Calculated properties

Within QSGW, elpasolite K$_{2}$LiAlH$_{6}$ is found to have a calculated lowest direct bandgap of 6.240 eV.

Ti$_{2}$V$_{3}$ in Fmmm, #69 was studied in MACE-MPA-0 (machine-learned potential), where its ΔE$_{f}$ equals 0.07 eV atom⁻¹.

KAu$_{2}$P$_{2}$ in I4/mmm, #139 (at the lattice parameters of KRh$_{2}$P$_{2}$) was studied in hybrid DFT (HSE06), where its calculated energy gap equals 0.00 eV.

Within DFT (r2SCAN), CdCN$_{2}$ in R$\bar{3}$m, #166 ([11$\bar{2}$0] axis strained uniaxially by +0.75%) is found to have a unit cell dimension c of 14.53 Å, a density ρ of 4.774 g cm⁻³, an average nearest-neighbor distance of 1.513 Å, a shortest C nearest-neighbour distance of 1.228 Å, a first-shell C bond distance (max.) of 1.228 Å and a mean transverse normal strain of -0.213 %. In the lab, unstrained CdCN2 (R-3m) shows a = 3.532, c = 14.555 Å (diffraction).

Within DFT (PBEsol), Heusler ZrNi$_{2}$Al is found to have a near-Fermi-level density of states (DOS, window half-width ≈ 0.2 eV) of 0.800 states/eV per atom, a Fermi velocity averaged over the Fermi surface of 3.370 10⁵ m/s, a directionally averaged bare plasma frequency of 4.483 eV and a ρ × λ (directional average) of 9.497 10⁻¹⁶ Ω m².

SrAuBi in P$\bar{6}$m2, #187 was studied in revTPSS, where its near-Fermi-level density of states (DOS, window half-width ≈ 0.2 eV) equals 0.306 states/eV per atom and its Fermi velocity averaged over the Fermi surface equals 4.013 10⁵ m/s.

Within SCAN+rVV10, SnS$_{2}$ in R$\bar{3}$m, #166 is found to have a calculated energy gap of 1.41 eV. In the lab, SnS2 (P-3m1) shows a band gap of 2.22 eV (single crystal, n-type, grown by chlorine vapor transport).

Within hybrid DFT (HSE06), Sc$_{4}$P$_{3}$S in Cmmm, #65 is found to have a ΔE$_{f}$ of -1.85 eV atom⁻¹.